Simulation summary

[DFT (r2SCAN)] full-Heusler Fe2TiSi: implicit (volume expansion) part of the temperature derivative of the energy gap at room temperature = -0.02 meV/K, band gap shift due to zero-point lattice expansion = -6 meV, thermal expansion contribution to the band gap renormalization at room temperature (including zero-point expansion) = -10 meV
[DFT (r2SCAN)] Cd7ZnTe8 (F-43m): (∂Eg/∂T)_V at room temperature = -0.26 meV/K, explicit (electron-phonon) part of the zero-point shift of Eg = -38 meV, phonon-induced band gap shift at room temperature (fixed lattice, including zero-point motion) = -101 meV
[DFT (r2SCAN)] MgCdSe2 (P-4m2): implicit (volume expansion) part of the temperature derivative of the energy gap at room temperature = -0.03 meV/K, band gap shift due to zero-point lattice expansion = -14 meV, thermal expansion contribution to the band gap renormalization at room temperature (including zero-point expansion) = -15 meV
[DFT (r2SCAN)] Cu2Ga2TeS3 (C2): temperature derivative of the energy gap at room temperature = -0.22 meV/K, zero-point renormalization of the band gap = -67 meV, band-gap renormalisation ΔEg at room temperature = -101 meV, band gap shift ΔEg at room temperature relative to 0 K = -34 meV, isotropic average of the electronic dielectric tensor = 8.60
[DFT (r2SCAN)] MgCdTe2 (P3m1): temperature derivative of the energy gap at room temperature = -0.58 meV/K, zero-point renormalization of the band gap = -71 meV, band-gap renormalisation ΔEg at room temperature = -210 meV, band gap shift ΔEg at room temperature relative to 0 K = -139 meV, isotropic average of the electronic dielectric tensor = 6.00
[DFT (r2SCAN)] 3R-molybdenum ditelluride (R3m): (∂Eg/∂T)_V at room temperature = -0.25 meV/K, explicit (electron-phonon) part of the zero-point shift of Eg = -31 meV, phonon-induced band gap shift at room temperature (fixed lattice, including zero-point motion) = -86 meV
[DFT (r2SCAN)] MgZn3Se4 (P-43m): (∂Eg/∂T)_V at room temperature = -0.43 meV/K, explicit (electron-phonon) part of the zero-point shift of Eg = -79 meV, phonon-induced band gap shift at room temperature (fixed lattice, including zero-point motion) = -171 meV
[DFT (r2SCAN)] chalcopyrite silver gallium sulfide (I-42d): temperature derivative of the energy gap at room temperature = -0.24 meV/K, zero-point renormalization of the band gap = -99 meV, band-gap renormalisation ΔEg at room temperature = -130 meV, band gap shift ΔEg at room temperature relative to 0 K = -31 meV, isotropic average of the electronic dielectric tensor = 6.20 [experiment: electronic permittivity 5.7 (optical reflectivity)]
[DFT (r2SCAN)] Cd3ZnTe4 (I-42m): implicit (volume expansion) part of the temperature derivative of the energy gap at room temperature = -0.08 meV/K, band gap shift due to zero-point lattice expansion = -12 meV, thermal expansion contribution to the band gap renormalization at room temperature (including zero-point expansion) = -28 meV
[DFT (r2SCAN)] chalcopyrite magnesium silicon phosphide: (∂Eg/∂T)_V at room temperature = -0.29 meV/K, explicit (electron-phonon) part of the zero-point shift of Eg = -83 meV, phonon-induced band gap shift at room temperature (fixed lattice, including zero-point motion) = -136 meV
[DFT (r2SCAN)] BN (boron nitride) (F-43m): implicit (volume expansion) part of the temperature derivative of the energy gap at room temperature = -0.01 meV/K, band gap shift due to zero-point lattice expansion = -16 meV, thermal expansion contribution to the band gap renormalization at room temperature (including zero-point expansion) = -16 meV
[DFT (r2SCAN)] Mg3MoO6 (R3): (∂Eg/∂T)_V at room temperature = -0.87 meV/K, explicit (electron-phonon) part of the zero-point shift of Eg = -704 meV, phonon-induced band gap shift at room temperature (fixed lattice, including zero-point motion) = -825 meV
[DFT (r2SCAN)] Mg3HgS4 (Pmn21): (∂Eg/∂T)_V at room temperature = -0.73 meV/K, explicit (electron-phonon) part of the zero-point shift of Eg = -181 meV, phonon-induced band gap shift at room temperature (fixed lattice, including zero-point motion) = -329 meV
[DFT (r2SCAN)] CdIn2Se4 (I-42m): temperature derivative of the energy gap at room temperature = -0.50 meV/K, zero-point renormalization of the band gap = -62 meV, band-gap renormalisation ΔEg at room temperature = -178 meV, band gap shift ΔEg at room temperature relative to 0 K = -116 meV, isotropic average of the electronic dielectric tensor = 6.80
[DFT (r2SCAN)] CdZn2O3 (Cc): implicit (volume expansion) part of the temperature derivative of the energy gap at room temperature = -0.06 meV/K, band gap shift due to zero-point lattice expansion = -7 meV, thermal expansion contribution to the band gap renormalization at room temperature (including zero-point expansion) = -22 meV
[DFT (r2SCAN)] Ba3Te2Se (P-3m1): implicit (volume expansion) part of the temperature derivative of the energy gap at room temperature = 0.12 meV/K, band gap shift due to zero-point lattice expansion = 8 meV, thermal expansion contribution to the band gap renormalization at room temperature (including zero-point expansion) = 39 meV